DFT results

rhombohedral Ni3S2
functional: DFT-r2SCAN
ρ: 6.075 g/cm³
avg. NN distance r_NN: 2.237 Å
lattice constant a: 5.676 Å
c-axis length: 7.058 Å
mean Ni-site bond distance (CN = 8): 2.369 Å
lab value: density = 5.82 g/cm³ (heazlewoodite), a = 5.74, c = 7.139 Å (heazlewoodite)

Ca2SiGeO6 in Fm-3m
functional: DFT-r2SCAN
ρ: 4.726 g/cm³
avg. NN distance r_NN: 1.950 Å
lattice constant a: 7.301 Å
mean Ca-site bond distance (CN = 12): 2.582 Å

Ba2Ta2Se2OF2 in I4/mmm
functional: DFT-r2SCAN
ρ: 8.019 g/cm³
avg. NN distance r_NN: 2.487 Å
lattice constant a: 4.272 Å
c-axis length: 19.26 Å
mean Ta-site bond distance (CN = 2): 2.136 Å

HgMoO4 in C2/c
functional: DFT-r2SCAN
ρ: 7.241 g/cm³
avg. NN distance r_NN: 1.845 Å
lattice parameter b: 6.136 Å
c-axis length: 5.139 Å
β (conventional cell): 111.6 deg
mean bond length at the Mo site for 4-fold coordination: 1.828 Å
lab value: a = 11.282, b = 6.055, c = 5.154 Å (structure determination, on the paper's own axes)

MoNiAl2 in P4/mmm
functional: DFT-r2SCAN
ρ: 6.413 g/cm³
avg. NN distance r_NN: 2.634 Å
lattice constant a: 3.913 Å
c-axis length: 3.527 Å
mean Ni-site bond distance (CN = 12): 2.679 Å

Mo5W in P4/mmm
functional: DFT-r2SCAN
ρ: 11.72 g/cm³
avg. NN distance r_NN: 2.730 Å
lattice constant a: 3.153 Å
c-axis length: 9.461 Å
average Mo-site bond length (first coordination sphere): 2.828 Å

Nb2VZn in P4/mmm
functional: DFT-r2SCAN
ρ: 7.923 g/cm³
avg. NN distance r_NN: 2.731 Å
lattice constant a: 3.248 Å
c-axis length: 6.002 Å
mean Nb-site bond distance (CN = 14): 2.925 Å

Y3Tl3ZrTe8 in R-3m
functional: DFT-r2SCAN
ρ: 6.095 g/cm³
avg. NN distance r_NN: 3.096 Å
lattice constant a: 8.723 Å
c-axis length: 24.70 Å
mean Tl-site bond distance (CN = 6): 3.447 Å

SrMg2SbBi in P3m1
functional: DFT-r2SCAN
ρ: 4.967 g/cm³
avg. NN distance r_NN: 3.003 Å
lattice constant a: 4.768 Å
c-axis length: 7.929 Å
mean Sr-site bond distance (CN = 6): 3.422 Å

ZrTiAg2Cu2In2 in P-4m2
functional: DFT-r2SCAN
ρ: 8.589 g/cm³
avg. NN distance r_NN: 2.794 Å
lattice constant a: 4.575 Å
c-axis length: 6.572 Å
mean Ag-site bond distance (CN = 14): 3.004 Å

RbAuSeTe2 in C2/c
functional: DFT-r2SCAN
ρ: 5.728 g/cm³
avg. NN distance r_NN: 2.778 Å
lattice constant a: 6.917 Å
lattice parameter b: 12.74 Å
c-axis length: 8.317 Å
β (conventional cell): 102.7 deg

LiVO2 in P63/mmc
functional: DFT-r2SCAN
ρ: 4.623 g/cm³
avg. NN distance r_NN: 2.002 Å
lattice constant a: 2.721 Å
c-axis length: 10.07 Å
mean V-site bond distance (CN = 6): 1.990 Å
lab value: LiVO2 (R-3m): density = 4.4 g/cm³

Zr3TaV4Ge4 in I4mm
functional: DFT-r2SCAN
ρ: 8.021 g/cm³
avg. NN distance r_NN: 2.626 Å
lattice constant a: 5.197 Å
c-axis length: 14.55 Å
mean Ta-site bond distance (CN = 5): 2.741 Å

Mg3Y3PdSi2 in P-62m
functional: DFT-r2SCAN
ρ: 4.311 g/cm³
avg. NN distance r_NN: 2.858 Å
lattice constant a: 7.251 Å
c-axis length: 4.248 Å
mean Pd-site bond distance (CN = 9): 2.846 Å

InAl2NAs2 in Cm
functional: DFT-r2SCAN
ρ: 4.761 g/cm³
avg. NN distance r_NN: 2.155 Å
lattice constant a: 12.69 Å
lattice parameter b: 3.744 Å
c-axis length: 5.322 Å
β (conventional cell): 113.4 deg

In2Ga3AlP6 in P3m1
functional: DFT-r2SCAN
ρ: 4.085 g/cm³
avg. NN distance r_NN: 2.394 Å
lattice constant a: 3.949 Å
c-axis length: 19.61 Å
mean P-site bond distance (CN = 4): 2.431 Å